triclinic BiNbO4 (No. 2), Mo incorporated on the Nb sublattice (Mo(Nb)) (site 2 of 2), 1 of 4 replaced
functional: HSE06
computed width of the largest electronic gap close to EF: 2.616 eV
computed E_LUMO − E_HOMO: 0.000 eV
experimental value: BiNbO4 (P-1): optical gap = 3.36 eV (at an unstated temperature, by diffuse reflectance, on a polycrystal)

monoclinic CaSe4Y2 (No. 10), As incorporated on the Se sublattice (As(Se)) (4-fold site), 1 of 16 replaced
functional: r²SCAN
computed width of the largest electronic gap close to EF: 0.455 eV
computed E_LUMO − E_HOMO: 0.455 eV

α-Ga2O3, Cu incorporated on the Ga sublattice (Cu(Ga)), 1 of 16 replaced
functional: DD-RSH-CAM
remark: doubtful
computed width of the largest electronic gap close to EF: 5.230 eV
experimental value: undoped Ga2O3 (α, corundum, R-3c): band gap = 5.1 eV

trigonal AgF6RbSi (No. 149), neutral O interstitial (O(i)), calculated in a cell of 27 atoms
functional: r2SCAN0
computed width of the largest electronic gap close to EF: 3.136 eV
computed E_LUMO − E_HOMO: 2.493 eV
total spin moment ms of the cell: 2 Bohr magnetons
maximum atom-resolved spin moment: 1.075 Bohr magnetons

orthorhombic HgMgSeTe (No. 25), P incorporated on the Te sublattice (P(Te)), 1 of 8 replaced
functional: HSE06
computed width of the largest electronic gap close to EF: 1.126 eV
computed E_LUMO − E_HOMO: 0.000 eV

stannite-type Cu2GeTe4Zn, Be incorporated on the Zn sublattice (Be(Zn)), 1 of 5 replaced
functional: HSE06
remark: doubtful
computed width of the largest electronic gap close to EF: 0.438 eV
computed E_LUMO − E_HOMO: 0.438 eV

monoclinic Mg5P8 (No. 12)
functional: LDA
computed width of the largest electronic gap close to EF: 0.391 eV
computed E_LUMO − E_HOMO: 0.391 eV

wurtzite InP (No. 186), Mn incorporated on the In sublattice (Mn(In)), 1 of 18 replaced
functional: HSE06
computed width of the largest electronic gap close to EF: 1.232 eV
computed E_LUMO − E_HOMO: 0.000 eV
total spin moment ms of the cell: 4 Bohr magnetons
maximum atom-resolved spin moment: 4.307 Bohr magnetons
experimental value: InP (P63mc): band gap = 1.42 eV (nanostructure, 300 K, photoluminescence)

orthorhombic InN4Sc2Y (No. 47), Ga incorporated on the In sublattice (Ga(In)), 1 of 4 replaced
functional: LAK
computed width of the largest electronic gap close to EF: 1.244 eV
computed E_LUMO − E_HOMO: 1.244 eV

cubic O6Ra2SnZr (No. 225)
functional: HSE06
computed width of the largest electronic gap close to EF: 5.566 eV
computed E_LUMO − E_HOMO: 5.566 eV

tetragonal O4SiZn2 (No. 122), Cu incorporated on the Si sublattice (Cu(Si)), 1 of 4 replaced
functional: r²SCAN
computed width of the largest electronic gap close to EF: 2.151 eV
computed E_LUMO − E_HOMO: 0.441 eV
experimental value: undoped O4SiZn2 (willemite, R-3): band gap = 5.4 eV

CaC2-type BaO2, Ti incorporated on the Ba sublattice (Ti(Ba)), 1 of 8 replaced
functional: HSE06
computed width of the largest electronic gap close to EF: 4.005 eV
computed E_LUMO − E_HOMO: 4.005 eV